When Si₃HfCN₃ (P4mm) is calculated with DFT (PBE), the electronic DOS in a window of about ±0.2 eV centered on the Fermi energy is 0.240 states/eV per atom. We ran rSCAN on rock-salt CsH (Fm3̄m) and found that its computed minimum vertical band gap is 2.598 eV. In the lab, CsH (Fm-3m) shows a band gap of 4.4 eV (at zero pressure). We ran DFT (PBEsol) on L10 TiGa (on the lattice of TiAl) and found that its mean nearest-neighbor separation is 2.795 Å and its mean distance d_avg of the 12 nearest atoms from the Ga site is 2.816 Å. We ran r2SCAN meta-GGA on TaNbW₂ (P4/mmm) and found that its electronic DOS in a window of about ±0.2 eV centered on the Fermi energy is 0.684 states/eV per atom, its mean Fermi speed is 6.718 10⁵ m/s, its VRH shear modulus G is 71.26 GPa, its Young's modulus (Voigt–Reuss–Hill average) is 195.3 GPa, its c11 is 339.8 GPa and its c12 is 223.9 GPa. We ran DFT (PBEsol) on CdSe (P6₃/mmc) and found that its electronic DOS in a window of about ±0.2 eV centered on the Fermi energy is 0.059 states/eV per atom and its E − EWZ is 121.4 meV per atom. We ran GW (G₀W₀@PBEsol) on zinc-blende SiGe (F4̄3m) (-0.5% biaxial strain in the (001) plane) and found that its computed minimum vertical band gap is 2.600 eV. When 3C-SiC (F4̄3m) is calculated with DFT (PBEsol), the lattice parameter a is 4.356 Å, the mass per unit volume is 3.222 g cm⁻³, the mean nearest-neighbor separation is 1.886 Å, the shortest C–neighbor distance in the first coordination shell is 1.886 Å and the longest C–neighbour distance in the first coordination sphere is 1.886 Å. In experiments on SiC (F-43m), a = 4.358 Å (β) and the density is 3.211 g/cm³ (3C). We ran PBEsol+D3(BJ) on InP (+1.5% biaxial strain in the (111) plane) and found that its atomic volume is 25.1 Å3/atom. As measured, unstrained InP (F-43m) has a volume of 25.41 Å³/atom (diffraction). When MgZn₃O₄ (Pm3̄m) is calculated with DFT (PBE), the computed band gap Eg is 1.17 eV. Experimentally, MgZn3O4 (alloy, P63mc) has a band gap of 3.83 eV (film, optical absorption). We ran DFT (PBEsol) on antiperovskite La₃InN (Pm3̄m) and found that its lattice parameter a is 5.065 Å, its mass per unit volume is 6.972 g cm⁻³ and its mean nearest-neighbor separation is 2.742 Å. Measurements on La3InN (Pm-3m) find a = 5.102 Å (single crystal, single-crystal diffraction) and a density of 6.821 g/cm³ (cubic, calculated from X-ray lattice parameter). We ran DFT (PBEsol) on HfNbN (P3m1) and found that its atomic volume is 14.2 Å3/atom. When AlSb is calculated with PET-OMAD-S (machine-learned potential), the atomic volume is 29.2 Å3/atom. Measurements on it find a volume of 28.86 Å³/atom (diffraction).